DFT results

cubic S4TaTl3 (#217) (geometry: r2SCAN-rVV10) was studied in GLLB-SC, where its calculated band-gap energy equals 4.25 eV. Experimentally, S4TaTl3 (I-43m) has a band gap of 2.6 eV. Within PBE+U, orthorhombic BaV2O6·H2O (#19) is found to have a bulk modulus B of 22 GPa. Within revTPSS, orthorhombic As2O5 is found to have a formation energy from the elements of -1.10 eV per atom. In experiments on it, the formation enthalpy is -221.1 kcal/mol (298 K). Within BEEF-vdW, ClNa (remark: without LO-TO splitting) is found to have an ω_max(Γ) of 156 cm⁻¹. In experiments on ClNa (Fm-3m), the highest zone-centre phonon is 164 cm⁻¹ (film, far-infrared transmission). Within r2SCAN+D4, zinc-blende CdS (#216) is found to have a formation energy from the elements of -0.81 eV per atom. As measured, it has a formation enthalpy of -147.6 kJ/mol (powder, 298 K, oxide melt drop solution calorimetry). C-type O3Y2 was studied in HSE06 hybrid DFT, where its θ_D equals 497 K. Experimentally, O3Y2 (Ia-3) has a Debye temperature of 460 K (bixbyite). Within r2SCAN meta-GGA, Ba3ZnSb2O9 (P63/mmc) (remark: of the electrons alone, at long wavelengths) is found to have a refractive index n of 1.99 and a Δn of 0.0321. orthorhombic Ba2InSbSe5 (#36) was studied in DFT (PBE), where its length of lattice vector a equals 4.342 Å, its lattice constant b equals 19.329 Å and its length of lattice vector c equals 13.306 Å. Experiment gives Ba2InSbSe5 (Cmc21) a = 4.305, b = 18.968, c = 13.034 Å (153 K, X-ray diffraction, on the paper's own axes).